| formula | symmetry | case | method | computed energy gap [eV] | experiment |
|---|---|---|---|---|---|
| YIr3B2 | #191 | - | r²SCAN+SOC | 0.00 | - |
| Cs3K2LiSb2 | #166 | - | HSE06 | 1.56 | - |
| ordered AlP0.75Sb0.25 | #38 | +2% strain along the [100] axis, no transverse cell relaxation | r2SCAN | 0.89 | - |
| In2Al3GaAs4Sb2 | #8 | - | PBE0+SOC | 0.99 | - |
| SrAu2ZnGa | #119 | - | LDA | 0.00 | - |
| Y4N2O3 | #12 | - | HSE06 | 2.95 | - |
| NbMo2 | #63 | pressure: 2 GPa | HSE06 | 0.00 | - |
| ZrHf3CN3 | Amm2 | - | HSE06 | 0.00 | - |
| TiGe2O6 | P-31m | - | r²SCANh | 3.42 | - |
| rhombohedral bismuth telluride | - | - | HSE06+D3(BJ) | 0.84 | band gap 0.15 eV (rhombohedral tetradymite, spectroscopy) |
| Sc2AlN3 | #139 | +2.25% strain along the [001] axis, no transverse cell relaxation | LDA | 0.23 | - |
| MgSc2Ru | #123 | - | PBEsol+DMFT | 0.00 | - |
| SnPbGe4S2Te4 | #8 | under biaxial strain of +1.5% in the (001) plane | DD-PBE0 | 0.58 | - |
| Mg2Pb3 | R-3m | - | HSE06 | 0.00 | - |
| CsMgSb | #129 | - | GW (G₀W₀@r²SCAN) | 1.80 | - |
| NaRhF6 | #148 | - | r2SCAN | 0.19 | - |
| ZrW2S5Se | #8 | pressure: 6 GPa | HSE06 | 0.00 | - |
| Ti2IrAg | #123 | constrained to the Sc2IrAg lattice | HISS+SOC | 0.00 | - |
| BaSrAg2S2Se | Cm | - | HSE12 | 2.20 | - |
| Au2AsPO8 | #5 | - | DD-r²SCANH | 4.65 | - |
| Mg2CdZn2O5 | #119 | - | HSE06 | 2.75 | - |
| ordered Sn0.25Si0.75 | #115 | - | GW (G₀W₀@r²SCAN) | 0.76 | - |
| TiTaSi2 | #26 | - | TPSS | 0.00 | - |
| Zr3V3N4 | #155 | - | r²SCAN+SOC | 0.00 | - |
| Hf2Nb3V3S12 | #1 | - | HSE06 | 1.35 | - |
| perovskite MgGeO3 | Pnma | - | r²SCAN0+SOC | 6.63 | MgGeO3 (Pbca): optical gap 5.68 eV (polycrystal, 295 K, diffuse reflectance) |
| ZrCo3B | #221 | - | HISS | 0.00 | - |
| CuSbSe | #31 | - | LDA | 0.00 | - |
| LaPdAs | #216 | constrained to the LaPdSb lattice | rSCAN | 0.52 | - |
| Nb4CuIn | #97 | - | WC | 0.00 | - |
| LiZrRhSn | F-43m | - | HSE12s | 1.61 | - |
| CZTS (Cu2ZnSnS4) | #121 | +0.75% [100] uniaxial strain | r²SCANh | 1.05 | - |